When Li2HfF6 (P-31m) is calculated with DFT-r2SCAN (remark: doubtful: two programs disagree under PBEsol), the κph ∥ c at 300 K is 4.447 W m⁻¹ K⁻¹. When MgCN2 (R-3m) (-3% uniaxial strain along [11-20]) is calculated with DFT-r2SCAN (remark: doubtful), the κph ∥ c at 300 K is 32.62 W m⁻¹ K⁻¹. When 3R-WSe2 is calculated with rVV10 (remark: doubtful), the κph ∥ c at 300 K is 2.599 W m⁻¹ K⁻¹. When WSe2 (phase not stated) is measured, the thermal conductivity is 0.05 W/(m K) (along c, record low value, not typical of bulk crystal). When Mg2SeI2 (P-3m1) is calculated with rev-vdW-DF2 (remark: doubtful), the κph ∥ c at 300 K is 0.624 W m⁻¹ K⁻¹. We ran DFT-r2SCAN on CuAu-ordered Ga0.5Al0.5N (P-4m2) (+3.38% shear strain between [100] and [001]) (remark: doubtful: two programs disagree under PBEsol) and found that its κph ∥ c at 300 K is 118.7 W m⁻¹ K⁻¹. We ran DFT-PBEsol on α-InCuSe2 (remark: doubtful) and found that its κph ∥ c at 300 K is 7.568 W m⁻¹ K⁻¹. When InCuSe2 (I-42d) is measured, the thermal conductivity is 3.7 W/(m K) (chalcopyrite, 300 K). We ran DFT-r2SCAN on ordered InP0.25As0.5Sb0.25 (P-42m) (remark: doubtful: two programs disagree under PBEsol) and found that its κph ∥ c at 300 K is 18.07 W m⁻¹ K⁻¹. When KAlSi (P63/mmc) is calculated with DFT-r2SCAN (remark: doubtful: two programs disagree under PBEsol), the κph ∥ c at 300 K is 2.763 W m⁻¹ K⁻¹. We ran rVV10 on 1T-HfSe2 (-2.4% biaxial strain in the (0001) plane) (remark: doubtful) and found that its κph ∥ c at 300 K is 1.759 W m⁻¹ K⁻¹. When AlGa2As3 (P3m1) (at 4 GPa) is calculated with DFT-r2SCAN (remark: doubtful: two programs disagree under PBEsol), the κph ∥ c at 300 K is 36.04 W m⁻¹ K⁻¹. When ordered Mg0.5Cd0.25Zn0.25Te (I-42m) is calculated with DFT-r2SCAN (remark: doubtful), the κph ∥ c at 300 K is 6.249 W m⁻¹ K⁻¹. We ran DFT-r2SCAN on ordered Mg0.375Cd0.625S (R3m) (remark: doubtful) and found that its κph ∥ c at 300 K is 6.672 W m⁻¹ K⁻¹. When ScTaO4 (I-4m2) is calculated with DFT-PBEsol (remark: doubtful: two programs disagree under PBEsol), the κph ∥ c at 300 K is 4.242 W m⁻¹ K⁻¹. When 3R-WS2 (R3m) (+1.5% shear strain between [1-100] and [11-20]) is calculated with r2SCAN+D3(BJ) (remark: doubtful: two programs disagree under rev-vdW-DF2), the κph ∥ c at 300 K is 3.467 W m⁻¹ K⁻¹. Experimentally, unstrained WS2 (P63/mmc) has a thermal conductivity of 2.9 W/(m K) (along c, 295 K, frequency-domain thermoreflectance). When Al2ZnGeN4 (I-42m) is calculated with DFT-r2SCAN (remark: doubtful: two programs disagree under PBEsol), the κph ∥ c at 300 K is 70.33 W m⁻¹ K⁻¹. We ran DFT-PBEsol on Cu4Y4O4SSe3 (P4mm) (remark: doubtful) and found that its κph ∥ c at 300 K is 0.802 W m⁻¹ K⁻¹. We ran r2SCAN+rVV10 on 3R-MoSe2 (remark: doubtful) and found that its κph ∥ c at 300 K is 2.664 W m⁻¹ K⁻¹. Experimentally, MoSe2 (P63/mmc) has a thermal conductivity of 2.5 W/(m K) (along c, 295 K, time-domain thermoreflectance). We ran DFT-PBEsol on CaZn2P2 (P-3m1) (+1.5% biaxial strain in the (0001) plane) (remark: doubtful) and found that its κph ∥ c at 300 K is 4.427 W m⁻¹ K⁻¹. Measurements on unstrained CaZn2P2 (P-3m1) find a thermal conductivity of 3.3 W/(m K) (295 K, experimental lattice thermal conductivity). When ordered NaZnP0.5As0.5 (P-6m2) is calculated with DFT-r2SCAN, the κph ∥ c at 300 K is 0.665 W m⁻¹ K⁻¹. We ran DFT-PBEsol on Ga3AlSb4 (P-4m2) (remark: doubtful: two programs disagree under PBEsol) and found that its κph ∥ c at 300 K is 28.74 W m⁻¹ K⁻¹. We ran DFT-PBEsol on ordered Cs0.5Rb0.5CdAs (P4mm) (remark: doubtful: two programs disagree under PBEsol) and found that its κph ∥ c at 300 K is 0.587 W m⁻¹ K⁻¹. We ran DFT-r2SCAN on AlGaInN3 (P63mc) (remark: doubtful: two programs disagree under PBEsol) and found that its κph ∥ c at 300 K is 44.86 W m⁻¹ K⁻¹. We ran DFT-r2SCAN on NbSrNO2 (I4cm) (remark: doubtful) and found that its κph ∥ c at 300 K is 5.037 W m⁻¹ K⁻¹. When GaInSc5N7 (R3m) is calculated with DFT-PBEsol (remark: doubtful), the κph ∥ c at 300 K is 5.799 W m⁻¹ K⁻¹.